First-principles data

Calculations on a (01-11) slab of Ca3BiTe2 (P-3m1) with r²SCAN+rVV10 yield an electron work function of 2.80 eV. With Boltzmann transport with scattering in proportion to the density of states (r²SCAN's bands fitted to HSE06's, with spin-orbit coupling), we obtain for Li3Hf3Ta2Co5Ge5 (C2) (temperature: 600, bands: hse06, doping: 21) an n-type Seebeck coefficient S (n = 10²¹ cm⁻³, T = 600 K, τ⁻¹ ∝ DOS) of -101 μV K⁻¹ and a Seebeck coefficient α with DOS-proportional scattering at a p-type doping level of 10²¹ cm⁻³ and 600 K of 129 μV K⁻¹. Calculations on a (211) slab of ZnGa2SnAs4 (I-42m) with r2SCAN meta-GGA yield a surface energy per unit area of 0.76 J m-2. With r²SCAN+U, we obtain for Ca2V5O14 (P1) a ρ_calc of 3.01 g cm⁻³ and an energy relative to competing phases of 51 meV/atom. With r²SCAN+rVV10, we obtain for InGa2Se4 (P-3m1) an E_f of -0.66 eV atom⁻¹. With HSE06 hybrid DFT, we obtain for KBaP (Pnma) a calculated direct gap E_g^dir of 1.63 eV and a calculated energy gap including spin-orbit interaction of 1.63 eV. Calculations on kagome metal CsTi3Bi5 with r²SCAN+rVV10 yield a bulk modulus of 32 GPa. Calculations on K2SnTe3 (Cmcm) with r2SCAN meta-GGA yield an E_f of -0.72 eV atom⁻¹. Calculations on Li2LuCu2Te4 (P-3m1) (gap: HSE06, wavelength: 248, period: 100, width: 30, height: 150) with Meep, on r²SCAN yield a wire-grid polarizer extinction ratio at 248 nm of 41.2 dB and a wire-grid transmission for the passed polarisation at 248 nm of 41 %. Calculations on a (11-20) slab of Sn3W2O9 (P6_3/m) with r2SCAN meta-GGA yield a surface energy per unit area of 0.34 J m-2. Calculations on ZnGeTeO6 (P312) with r2SCAN meta-GGA yield an optical dielectric constant calculated with r2SCAN of 3.89. Calculations on a (100) slab of ZnBe2O3 (I-4m2) with r2SCAN meta-GGA yield a surface energy per unit area of 1.29 J m-2. With r²SCAN+rVV10, we obtain for strontium phosphide (I-42d) a shear modulus of 24 GPa and an elastic modulus of 60 GPa. With r²SCAN+rVV10, we obtain for MgAl2SiP4 (I-42m) (temperature: 300) a κ_ph ∥ c (300 K, BTE, r2SCAN) of 43.06 W m⁻¹ K⁻¹. With HSE06 hybrid DFT, we obtain for Li2MgCrRe2B6P12 (Cmc21) an E_f of -0.46 eV atom⁻¹. Calculations on Pb3Cu8ZnO8 (P2/c) with r²SCAN+U yield an E_f of -0.87 eV atom⁻¹. With Boltzmann equation in the hybrid HSE06, we obtain for Pt2SnO6 (P2/m) (temperature: 300) a HSE06-BTE ⟨κ_l⟩ at 300 K of 42.14 W m⁻¹ K⁻¹, a κ_L along the lowest-κ_L direction (HSE06, 300 K) of 12.38 W m⁻¹ K⁻¹, a κ_L,max/κ_L,min (HSE06, 300 K) of 7.5, a mean fractional phonon linewidth ⟨Γ/ω⟩ at T = 300 K from HSE06 of 0.4 % and an off-diagonal fraction κ_OD/κ_L at 300 K from phonon Boltzmann transport at the HSE06 level of 0.33 %. With DFT (PBEsol), we obtain for a (10-11) slab of TiWC2 (R-3m) a surface energy per unit area of 3.25 J m-2. Calculations on KZnGa2P3 (Ama2) with HSE06 hybrid DFT yield a calculated direct gap E_g^dir of 1.08 eV. With r2SCAN meta-GGA, we obtain for tin monoxide (P2_13) an average volume per atom of 18.2 Å³ per atom. As measured, SnO (P4/nmm) has a volume of 18.13 Å³/atom (296 K, diffraction). With r2SCAN meta-GGA, we obtain for K6NaCaSc(CN2)6 (P2/m) an average volume per atom of 15.3 Å³ per atom. With r²SCAN+rVV10, we obtain for Ga3AlSb4 (P-43m) a shear modulus of 34 GPa and an elastic modulus of 85 GPa. Calculations on Ag3PSe4 (Pmn2_1) with r²SCAN+rVV10 yield a ρ_calc of 5.86 g cm⁻³, an energy relative to competing phases of 15 meV/atom and an E_coh of 3.12 eV atom⁻¹. With HSE06+D3, we obtain for Hf2Se3S3 (Pm) an E_f of -1.27 eV atom⁻¹.